First-principles data

* 3C-SiC in #216: GW (G0W0@PBE) computed smallest direct gap 5.630 eV [experiment: smallest direct gap 6.0 eV (3C, 298 K)]
* β-PbF$_{2}$, biaxial ε$_{∥}$ = +3%, (111) plane: HSE06@PBE computed smallest direct gap 5.853 eV [experiment: unstrained PbF2 (Fm-3m): band gap 5.84 eV (298 K, reflectance)]
* tetragonal Al$_{2}$PAs in #115, -1% uniaxial deformation along [110]: GW (G0W0@PBEsol) computed smallest direct gap 2.019 eV
* orthorhombic InVO$_{4}$ (indium vanadium oxide) in #65: DFT (PBE) computed smallest direct gap 0.608 eV
* LiSbO3 in R-3: rev-vdW-DF2 computed smallest direct gap 2.979 eV
* Ag2S in Cmcm, +2.4% biaxial strain in the (100) plane, other dimensions held: DFT (PBEsol) computed smallest direct gap 0.981 eV [experiment: unstrained Ag2S (P21/c): band gap 0.92 eV (powder, diffuse reflectance spectroscopy)]
* monoclinic TaNbO$_{5}$ (tantalum niobium oxide) in #6: DFT (LDA) (remark: doubtful) computed smallest direct gap 2.808 eV
* WSSe in P3m1: HSE06@PBE computed smallest direct gap 1.528 eV [experiment: WSSe (alloy, P63/mmc): optical gap 1.77 eV (1 layer, micro-photoluminescence peak)]
* W2S3Se in Cm, -1.5% uniaxial strain along [010], other dimensions held: HSE06@PBE computed smallest direct gap 1.955 eV
* La2YLuO6 in Pm: HSE03 computed smallest direct gap 5.391 eV
* rhombohedral LiHNb$_{2}$O$_{6}$ in #146: TPSS computed smallest direct gap 3.282 eV
* rhombohedral B$_{2}$NP in #160, biaxial ε$_{∥}$ = +1.6%, (11$\bar{2}$0) plane: GFN1-xTB (tight binding) computed smallest direct gap 0.927 eV